Calculated properties

DFT-LDA predicts that a (100)-oriented film of Ta1 W1 (around 8 Å in thickness) has a workfunction of 3.56 eV.
GGA-PBE gives the (110) face of B1 lutetium monoselenide (4.0 Å thin film) a workfunction of 3.18 eV.
optB86b-vdW predicts that the (001) face of pyrite-type palladium diselenide (9.4 Å thin film) has a workfunction of 5.01 eV. In experiments on PdSe2 (puckered pentagonal layered, Pbca), the work function is 4.88 eV (film, 20 layers, Kelvin probe force microscopy).
GGA-PBE gives the (110) face of calcium hexaboride [Pm-3m] (14.7 Å thin film) a workfunction of 5.08 eV. When CaB6 (Pm-3m) is measured, the work function is 2.86 eV (thermionic emission).
SCAN gives the (111) face of iron [Fm-3m] (17.7 Å thin film) (remark: doubtful) a workfunction of 5.29 eV. Measurements on Fe (Im-3m) find a work function of 4.81 eV ((111) face).
GGA-PBE predicts that the (111) surface of AuIn2 [Fm-3m] (15.5 Å film) has a workfunction of 3.86 eV.
GGA-PBE gives the (0001) face of Sc1 Zn3 [P63/mmc] (6.6 Å thin film) a workfunction of 3.91 eV.
GGA-PBE gives the (100) face of In1 Ni2 Sb1 [Pmn21] (5.7 Å thin film) a workfunction of 4.46 eV.
WC gives a (100)-oriented film of Ag1 Cu1 In4 (thickness of about 10 Å, with substitution of the outermost In by Sn) a workfunction of 4.30 eV.
GGA-PBE predicts that the (001) face of rutile ruthenium dioxide (7.7 Å thin film) has a workfunction of 4.25 eV. Measurements on RuO2 (P42/mnm) find a work function of 4.95 eV (uniformly oxidised above 600 C).
GGA-PBEsol gives the (100) surface of LuRu2Si2 [I4/mmm] (8.3 Å film) a workfunction of 4.55 eV.
GGA-PBEsol gives the (10-10) face of Ga1 In1 N2 [R-3m] (3.6 Å thin film) a workfunction of 5.35 eV.
DFT-LDA predicts that the (11-20) surface of NiCu3 [R-3m] (3.7 Å film) has a workfunction of 4.85 eV.
GGA-PBEsol gives substitutional Mg on the Co site (Mg_{Co}) in a sheet of Co1 Nb1 Te2 (substituted fraction x = 1/8) (remark: doubtful) a workfunction of 4.46 eV.
DFT-LDA gives the (110) face of C3 Nb1 Ta1 W1 [I4mm] (6.6 Å thin film) a workfunction of 4.13 eV.
GGA-PBEsol predicts that the (11-20) surface of TiMoC [P3m1] (6.0 Å film) has a workfunction of 3.58 eV.
DFT-LDA gives the (001) face of Bi2 Ga1 In1 [P-4m2] (4.7 Å thin film) (remark: doubtful: the k-mesh, or the interpolation on it, may be too coarse) a workfunction of 4.73 eV.
PBE+rVV10L gives a freestanding sheet of 3R-tantalum disulfide (1-layer slab) a workfunction of 5.94 eV. In experiments on TaS2 (P63/mmc), the work function is 5.6 eV.
GGA-PBE predicts that the (11-20) face of copper chromium disulfide [R3m] (6.9 Å thin film) has a workfunction of 4.67 eV.
GGA-PBEsol gives the (100) surface of IrGa3 [P42/mnm] (6.5 Å film) a workfunction of 4.31 eV.
GGA-PBE gives the (110) face of Au1 Pt1 [P4/mmm] (5.9 Å thin film) a workfunction of 5.62 eV.
DFT-LDA predicts that the (101) face of Ni2 Pd1 [I4/mmm] (7.7 Å thin film) has a workfunction of 4.78 eV.
DFT-LDA predicts that a freestanding sheet of Sn1 Te4 Zr1 [P2/m] (2L) has a workfunction of 5.44 eV.
GGA-PBEsol predicts that the (010) face of Mo1 Si4 W1 [P21/m] (9.0 Å thin film) has a workfunction of 4.38 eV.
GGA-PBEsol gives the (110) face of Pb4 Pd1 [Ccce] (11.8 Å thin film) a workfunction of 3.90 eV.
optB86b-vdW predicts that the (100) face of In1 Lu2 Pd2 [P4/mbm] (3.8 Å thin film) has a workfunction of 3.46 eV.
PW91 predicts that the (001) face of MoSi2-type Au2Al (4.4 Å thin film) has a workfunction of 4.34 eV.
GGA-PBEsol predicts that a (10-11)-oriented film of Cd1 Mg3 (around 7 Å in thickness) has a workfunction of 3.79 eV.
GGA-PBEsol gives the (11-20) face of N2 Nb1 Ta1 [P-6m2] (7.4 Å thin film) a workfunction of 4.09 eV.
GGA-PBEsol predicts that the (110) face of Ir1 Ni1 Si2 [Pmm2] (8.9 Å thin film) has a workfunction of 5.01 eV.
r2SCAN meta-GGA gives the (100) surface of D022 ZrAl3 [I4/mmm] (4.0 Å film) a workfunction of 4.00 eV. As measured, ZrAl3 (phase not stated) has a work function of 3.31 eV (1400 K, approximate).
GGA-PBEsol predicts that the (0001) face of nickel disilicide [P-3m1] (5.3 Å thin film) has a workfunction of 5.20 eV. Experiment gives NiSi2 (Fm-3m) a work function of 5.03 eV.